DFT results

[DFT-r2SCAN] Au₂SbSi (#160), lattice fixed to that of Au₂GaSb: resistivity times mean free path, ρλ (in the basal plane) = 9.765 10⁻¹⁶ Ω m², resistivity times mean free path, ρλ (along c) = 8.956 10⁻¹⁶ Ω m²
[rVV10] SeO2 (P42/mbc): volume = 15 Å³ per atom [experiment: volume = 14.58 Å³/atom (139 K, diffraction)]
[DFT-r2SCAN] Cl₂FRb (#123), uniaxial strain ∥ [100]: +1%, transverse dimensions constant: lowest optical phonon at the zone centre (negative if imaginary) = 57.65 cm⁻¹
[SCAN] PbSSeSn (#160) (remark: doubtful: it includes the strain energy of another functional's geometry): energy of formation = -0.5 eV per atom
[DFT-r2SCAN] B8 barium oxide (remark: doubtful: two programs disagree under PBEsol): mean linear thermal expansion coefficient at 300 K = 15.05 10⁻⁶/K [experiment: BaO (Fm-3m): linear thermal expansion coefficient = 17.8 10⁻⁶/K (mean)]
[GW (G₀W₀@HSE06)] Li₂TiF₆ (lithium hexafluorotitanate) (#162), lattice fixed to that of Li₂HfF₆: computed smallest direct gap = 9.668 eV
[MACE-MPA-0 (machine-learned potential)] ordered LiTlS₀.₅Te₁.₅ (#5), (001)-plane biaxial strain: +1%, cell clamped out of plane (remark: without LO-TO splitting): top optical phonon = 327 cm⁻¹
[SCAN] HfTa₂ (#187): density of states within about 0.2 eV of the Fermi level = 1.054 states/eV per atom, mean Fermi velocity = 3.861 10⁵ m/s